Ru2IrNi2Al5 (P4mm, no. 99), +1.5% isotropic strain within the (001) plane; PBEsol; lattice strain Δd/d0 of the (001) planes: -1.087 %
La-123 (La-123), -2% isotropic strain within the (001) plane; PET-MAD-S 1.6 (machine-learned potential); V/N: 13.4 Å^3/atom
zincblende indium nitride; LDA; V/N: 15.4 Å^3/atom; vs experiment: InN (P63mc): volume 15.39 Å³/atom (diffraction)
CoAg3Cu2Sn6 (P-3m1, no. 164); PBE; V/N: 21.6 Å^3/atom
CeLaSb2Te2 (P4mm, no. 99), uniaxially strained by -1.5% along [100]; PBE+D3 (remark: doubtful); electronic DOS in a window of about ±0.2 eV centered on the Fermi energy: 1.043 states/eV per atom; spin polarization near the Fermi level: 73.48 %
indium oxide (P-4m2, no. 115); LDA (remark: doubtful: it includes the strain energy of another functional's geometry); formation energy per atom: -1.58 eV per atom; vs experiment: In2O3 (Ia-3): formation enthalpy -221.3 kcal/mol, or -1.919 eV/atom (298 K)
ordered Ga0.5Al0.5N (P4/mmm, no. 123); PET-OMat-S (machine-learned potential); V/N: 9.1 Å^3/atom
W2TeO9 (Cm, no. 8); LDA (remark: doubtful: it includes the strain energy of another functional's geometry); formation energy per atom: -1.95 eV per atom
ordered Ta0.5Nb0.5N (Pm, no. 6), +2% isotropic strain within the (001) plane; PBE; V/N: 11.3 Å^3/atom
germanium nitride (I-43d, no. 220); LDA (remark: doubtful: it includes the strain energy of another functional's geometry); formation energy per atom: -0.34 eV per atom; vs experiment: Ge3N4 (phase not stated): formation enthalpy -15.1 kcal/mol (298 K)
B2 AlNi (Pm-3m); r2SCAN+SOC; V/N: 11.7 Å^3/atom; vs experiment: volume 11.96 Å³/atom (diffraction)
CuAu-I ordered InGaAs2 (P-4m2); r2SCAN; V/N: 25.5 Å^3/atom
InGaSb2 (P3m1); PBE; formation energy per atom: -0.11 eV per atom
ordered AlP0.25As0.75 (Cm, no. 8); GLLB-SC; direction-averaged hole mass mh (harmonic mean): 0.385 m_0
rock-salt CrN (Fm-3m); LDA (VWN) (remark: not the ground state); electronic DOS in a window of about ±0.2 eV centered on the Fermi energy: 0.950 states/eV per atom; average Fermi velocity: 3.066 10⁵ m/s; spin polarization near the Fermi level: 29.90 %; highest spin magnetic moment among all atomic sites: 1.405 Bohr magnetons; vs experiment: ordered moment 2.4 μB (for Cr, in the orthorhombic phase below the Néel point, by neutron diffraction)
MoReS4 (Pm, no. 6), uniaxially strained by +0.5% along [100]; LDA; electronic DOS in a window of about ±0.2 eV centered on the Fermi energy: 0.511 states/eV per atom
ordered SnS1.5Se0.5 (Imm2, no. 44), under uniaxial strain of +2.4% in the [100] direction, other dimensions fixed; LDA; average electron effective mass: 0.40 m_0
Ca2PbBr6 (P-3m1, no. 164); SevenNet-0 (machine-learned potential); formation energy per atom: -1.75 eV per atom
Mg2SnSe6O, sheet; HSE06@PBE (remark: doubtful); EA: 4.22 eV
trigonal selenium (P3221, no. 154), uniaxially strained by -2.25% along [11-20]; PBE+D3(BJ); mean lateral strain ε_lat: 0.524 %
SnCuO2, two-dimensional (2D) nanosheet; PBE; electronic DOS in a window of about ±0.2 eV centered on the Fermi energy: 0.264 states/eV per atom
CdSn5O6, sheet; PBEsol (remark: doubtful); EA: 3.65 eV
wurtzite GaN (P63mc); HSE06@PBE; calculated band gap: 2.92 eV; vs experiment: band gap 3.44 eV (2H, direct)
Mo4ZrN5 (Immm, no. 71); PBE; formation energy per atom: -0.45 eV per atom